Calculated properties

anatase titanium dioxide (space group I4_1/amd), (1 0 1) slab, 7.0 Å thick film / r²SCAN / VBM depth below vacuum: 7.97 eV [experimental value: ionisation energy = 8.07 eV ((101) face, photoelectron spectroscopy)]
Zn4CdS3Te2 (space group Imm2), (1 0 0) slab, 8.1 Å thick film / HISS+SOC / VBM depth below vacuum: 6.03 eV
ordered Sn0.5Ge0.5 (space group P6_3mc), (10-10) slab, film thickness: 3.7 Å, termination: H / HSE06 / VBM depth below vacuum: 5.21 eV
Cd2HgS2Te (space group I-4m2), (100) surface, 6.5 Å film / r²SCAN / VBM depth below vacuum: 5.44 eV
GaBNP (space group P3m1), (11-20) surface, 9.5 Å film / r²SCAN / VBM depth below vacuum: 5.21 eV
SrBa2Cl6 (space group Immm), (1 0 0) slab, 10.1 Å thick film / r²SCAN / VBM depth below vacuum: 6.51 eV
InSbSeTe2, nanosheet / PBEsol (remark: doubtful) / VBM depth below vacuum: 5.36 eV
Tl5BiTe4 (space group C2/m), (100) surface, 9.6 Å film / HSE06 / VBM depth below vacuum: 3.97 eV
In2Ga2Se3Te, neutral Se vacancy (site 2 of 3) in a sheet, 32-atom cell / r²SCAN (remark: doubtful) / VBM depth below vacuum: 5.72 eV
ordered Ga0.4Al0.6P (space group R3m), (11-20) slab, 7.7 Å thick film / r²SCAN / VBM depth below vacuum: 5.85 eV
AgBaSbSe3 (space group P2_1/m), (0 1 0) slab, 12.7 Å thick film / PBEsol / VBM depth below vacuum: 4.60 eV
In2AlAs2Sb (space group I-4m2), (100) surface, 10.8 Å film / SCAN+rVV10 / VBM depth below vacuum: 4.80 eV
silicon carbide, phosphorus on the silicon site (P_Si) in a sheet, doped with 2.78% phosphorus / HSE06 / VBM depth below vacuum: 3.35 eV
Bi2SrO6 (space group P6_3/mcm), (10-11) slab, 8.8 Å thick film / EV93 / VBM depth below vacuum: 6.80 eV
FeCa3N3 (space group Cmcm), (1 1 0) slab, 12.8 Å thick film / HSE06 / VBM depth below vacuum: 2.72 eV
Sr2SeBr2, nanosheet / PBEsol / VBM depth below vacuum: 6.70 eV
AsSe2 (space group C2), nanosheet, 2-layer slab / r2SCAN+D3(BJ) (remark: doubtful) / VBM depth below vacuum: 5.31 eV
AlSiP3 (space group Pnma), (1 0 0) slab, 5.9 Å thick film / PBEsol (remark: doubtful: the cells may differ in a second way, such as a distortion that only some of them made, so their differences needn't come from the stated change) / VBM depth below vacuum: 5.20 eV
SnAuSbTe3 (space group P2_1/m), (0 1 0) slab, 4.3 Å thick film / PBEsol / VBM depth below vacuum: 4.82 eV
potassium polonide (space group Fm-3m), (1 1 1) slab, 4.8 Å thick film / r²SCAN / VBM depth below vacuum: 3.49 eV
CdHg4SeTe4 (space group Imm2), (100) surface, 9.1 Å film / HISS / VBM depth below vacuum: 5.71 eV
thallium oxychloride, bromine on the chlorine site (Br_Cl) in a sheet, 1 out of 8 / r2SCAN+rVV10 (remark: doubtful) / VBM depth below vacuum: 7.71 eV
BaMnP2S8 (space group P-3), (11-20) surface, 8.7 Å film / HSEsol / VBM depth below vacuum: 6.01 eV
AlCsTe2 (space group I4/mcm), (1 0 0) slab, 9.0 Å thick film / HSE06 / VBM depth below vacuum: 5.83 eV
Ac4CoCl5 (space group Immm), (100) surface, 8.0 Å film / vdW-DF2 / VBM depth below vacuum: 3.20 eV
MnNaRb2F6 (space group I4/mmm), (1 0 0) slab, 11.7 Å thick film / HISS / VBM depth below vacuum: 8.13 eV
Ba2CaSeO6 (space group Fm-3m), (110) surface, 11.5 Å film / PBEsol / VBM depth below vacuum: 5.10 eV
IrCdRbCl6 (space group P312), (11-20) slab, 6.5 Å thick film / PBEsol / VBM depth below vacuum: 6.13 eV
CsCNSe (space group Pnma), (0 1 0) slab, 6.3 Å thick film / HSE12 / VBM depth below vacuum: 6.08 eV
lead dioxide (space group C2/m), (1 1 0) slab, 8.8 Å thick film / TM / VBM depth below vacuum: 6.75 eV
LaRhGeO (space group P4/nmm), (100) surface, 8.2 Å film / HSE06 / VBM depth below vacuum: 3.66 eV
WZrMn2O8 (space group Cmmm), (0 1 0) slab, 10.5 Å thick film / optB88-vdW (remark: not the ground state) / VBM depth below vacuum: 5.92 eV